First-principles data

We ran HSE06 on yttrium sesquioxide [R-3c] and found that its volume is 14.5 Å3/atom. Experiment gives Y2O3 (Ia-3) a volume of 14.91 Å³/atom (diffraction). When Zr2TiN3 [P-62c] is calculated with PBEsol, the volume is 11.9 Å3/atom.